First-principles data

Compound	Symmetry	System	Functional	Remark	Result	observed
Y₂GeI₂	R-3m, rhombohedral	-	HSE06+D3	-	net magnetization 0.00 μB per atom	-
HgCd₄Se₅	R3m, rhombohedral	-	HSE06+D3	-	calculated smallest direct gap 1.02 eV; ρ 6.24 g/cc; formation energy with respect to competing phases 1 meV atom⁻¹	-
Na2AuAs	Cmcm	-	DFT-r2SCAN	-	net magnetization 0.00 μB per atom	-
HfMoGe	Pnma, orthorhombic	-	DFT-r2SCAN	-	modulus of elasticity in shear 101 GPa; Young's modulus E 258 GPa	-
Zr3Fe8Sn	R3m	-	DFT-r2SCAN	-	average volume per atom 14.8 Å3/atom	-
CsK(ClO4)2	P21/m	-	r2SCANh	-	average volume per atom 17.3 Å3/atom	-
Zn₅Se₄S	R3m, rhombohedral	-	r2SCAN+rVV10	-	calculated energy gap 1.87 eV	ZnS0.2Se0.8 (P63mc): band gap = 2.84 eV (nanostructure, UV-vis absorption edge)
zircon-type praseodymium orthovanadate	-	-	DFT-r2SCAN	-	K0 124 GPa	-
ScZr₄N₄	C2/m, monoclinic	-	DFT-r2SCAN	-	ΔEf -1.81 eV per atom	-
SrCaSn	Pnma, orthorhombic	temperature: 300, bands: hse06, carriers: electrons, doping: 19	strained cells' levels (r2SCAN, without spin-orbit coupling)	-	CBM deformation potential E_def 2.5 eV	-
CoBe2	Fd-3m	(100) surface	DFT-r2SCAN	-	work function φ 4.42 eV	-
CuMnVO₄	Cmcm, orthorhombic	-	r2SCAN+U with the gap of HSE06, with independent particles	-	extinction coefficient κ of the film at a wavelength of 193 nm 0.96; real part of the film's complex refractive index at 193 nm 1.97	-
Ti₂Tc₃	I4/mmm, tetragonal	-	DFT-r2SCAN	-	K0 234 GPa	-
CsSmCdS₃	Cmcm, orthorhombic	-	DFT-r2SCAN	4f levels left out	calculated energy gap 3.12 eV	-
CaCd2O3	Cmcm	-	DFT-r2SCAN	-	ΔEf -1.86 eV per atom	-
Ag2CuAsS4	Pc	(010) surface	r2SCAN+rVV10	-	IP 5.56 eV	-